Computed values

| crystal | symmetry | functional | volume [Å³ per atom] | measured |
|---|---|---|---|---|
| Ag₂CdS₄Si | I-42m | HSEsol | 21.6 | - |
| Hf₃Sn | I4/mmm | BEEF-vdW | 22.1 | - |
| magnesium dimolybdate | P2₁/c | DFT-HSE06 | 16.2 | volume 15.68 Å³/atom (diffraction) |
| AsNb₁₆O₈₀V₁₅ | Cm | DFT-r2SCAN | 16.4 | - |
| SrCu2Al3 | Cmcm | DFT-r2SCAN | 18.3 | - |
| AgBaErS₃ | C2/m | DFT-r2SCAN | 24.4 | volume 24.02 Å³/atom (diffraction) |
| GeSSc₂ | I4₁/amd | r2SCAN+rVV10 | 19.2 | - |
| Pt7MoN16 | R-3 | DFT-r2SCAN | 9.5 | - |
| DyMn₂O₆ | P-31m | DFT-r2SCAN | 11.1 | - |
| BiInTe | Pnma | vdW-DF-cx | 33.3 | - |
| O₂₄Pb₈WZr₇ | Pm-3m | r2SCANh | 14.1 | - |
| Fe3GaSi2 | P6/mmm | DFT-r2SCAN | 13.5 | - |
| Ag₂CClNO₄S | C2/c | DFT-HSE06 | 16.4 | volume 15.66 Å³/atom (293 K, diffraction) |
| Sb₃Sn | R3m | r2SCAN+rVV10 | 29.6 | - |
| MnPd₅ | P-62m | DFT-r2SCAN | 15.0 | - |
| Ge₄O₉Sn | C2 | r2SCAN+rVV10 | 12.6 | - |